First-principles data

Within HSE06, a substitutional Ag impurity at the Cd site (site 1 of 2) in MgCdTe₂ in P1 (substitution level 1/8) is found to have a theoretical largest energy gap near the Fermi level of 2.201 eV and a theoretical gap between the highest occupied and lowest unoccupied levels of 0.000 eV.

Within PBEsol, a (100)-oriented surface of Fe₄Pt₄Ni in I4/mmm (film thickness 16.1 Å) is found to have an E_vac − EF of 4.94 eV.

Within r²SCAN+SOC, a substitutional Se impurity at the C site (next to 6 Zr) in Al₄Zr₂C₅ in C2/m (substitution level 1/15) is found to have a DOS within ~0.4 eV of EF of 0.140 states/eV per atom.

Hf₂Ta₃VC₆ in P3m1 was studied in HSE06, where its DOS within ~0.4 eV of EF equals 0.234 states/eV per atom.

A substitutional Sn impurity at the Si site (site 3 of 6) in GeSi₃ in P3m1 (substitution level 1/24) was studied in HSE06, where its theoretical largest energy gap near the Fermi level equals 0.861 eV and its theoretical gap between the highest occupied and lowest unoccupied levels equals 0.861 eV.

Within HSE06, a substitutional Pb impurity at the P site in ZrP₂S₆ in P4₂/m (substitution level 1/8) (remark: doubtful) is found to have a theoretical largest energy gap near the Fermi level of 1.361 eV.

Within r2SCAN, a (101̄0)-oriented surface of Sc₃RhPd₂Ga₃ in P6̄2m (film thickness 6.3 Å) is found to have a surface formation energy of 1.72 J m⁻².

Within PBEsol, the (100) surface of CeS2 in P4/nmm (4.0 Å film) is found to have a conduction band minimum below the vacuum level of 5.48 eV.

Within rVV10, a substitutional Ta impurity at the Re site in Nb₂WReSe₈ in Pmm2 (substitution level 1/4) is found to have an energy of substitution of -3.03 eV.

Within r2SCAN, a substitutional B impurity at the Si site in AgAlSiO₄ in I4̄ (substitution level 1/5) is found to have a lattice constant a of 4.932 Å, a length of lattice vector c of 7.510 Å, an average distance from the dopant site to its 4 nearest neighbors of 1.478 Å and a volume change per atom of -3.746 %.

Within PBEsol, Ta2Ni3Al in P63/mmc is found to have a frequency of the lowest Γ-point optical mode (negative values denote imaginary frequencies) of -45.89 cm^-1.

A substitutional Ni impurity at the Cr site in Cr₂InTe₄ in I4₁/amd (substitution level 1/8) was studied in PBEsol+DMFT, where its maximum dynamically screened moment of a d shell in the paramagnetic state equals 3.543 μ_B and its largest equal-time local magnetic moment of any d shell equals 3.733 μ_B.

A (111)-oriented surface of Ca₂RuH₆ in Fm3̄m (film thickness 8.2 Å) was studied in GW (G₀W₀@r²SCAN), where its theoretical smallest direct gap equals 4.301 eV.

A substitutional P impurity at the N site in TaN in I4₁md (substitution level 1/18) was studied in HSE06 (remark: doubtful: the k-points may have missed a band edge, or a crossing of bands), where its theoretical largest energy gap near the Fermi level equals 0.723 eV and its theoretical gap between the highest occupied and lowest unoccupied levels equals 0.723 eV. Measurements on undoped TaN (ε, hexagonal, P-62m) find a band gap of 0 eV (a metal, no gap).

A (100)-oriented surface of orthorhombic SrCuO₂ (film thickness 3.6 Å) was studied in r2SCAN (remark: doubtful), where its E_vac − EF equals 1.49 eV.

A substitutional Zr impurity at the Bi site in AgP₂BiS₆ in P1̄ (substitution level 1/4) was studied in PBEsol, where its theoretical largest energy gap near the Fermi level equals 1.084 eV and its theoretical gap between the highest occupied and lowest unoccupied levels equals 0.064 eV. When undoped AgP2BiS6 (P-1) is measured, the band gap is 1.7 eV (powder, 295 K, diffuse reflectance).

Ir₂Rh in I4/mmm was studied in r2SCAN, where its average volume per atom equals 14.1 Å³ per atom.

A (100)-oriented surface of Al₃PAs₂ in C2 (film thickness 5.9 Å) was studied in r2SCAN, where its conduction band minimum below the vacuum level equals 4.98 eV.

Within MACE-MPA-0 (machine-learned potential), Zn₃CdSe₈ in R3̄ is found to have an isotropic aggregate VS of 1.931 km/s and a Debye temperature from elastic constants of 227.2 K.

Within r2SCAN, a (101)-oriented surface of Hf₅Co₄Pd in P4/mmm (film thickness 9.2 Å) is found to have an E_vac − EF of 3.96 eV.

Fe substituting for In (next to 2 N and 2 P) in In3NP2 in I-4m2 (1 in 15) was studied in r²SCAN+rVV10, where its total spin magnetic moment of the cell equals 5 μ_B and its largest single-site spin moment (m_max) equals 3.567 μ_B.

A (112̄0)-oriented surface of YNiCuZn in R3m (film thickness 8.3 Å) was studied in PBEsol, where its surface formation energy equals 1.53 J m⁻².

Within r2SCAN, Sr2PtIn6 in P-3m1 is found to have a DOS within ~0.2 eV of EF of 0.507 states/eV per atom.

Within PBEsol, a (010)-oriented surface of HgZn₂S₃ in Cmc2₁ (film thickness 10.2 Å) is found to have an ionization energy of 5.60 eV.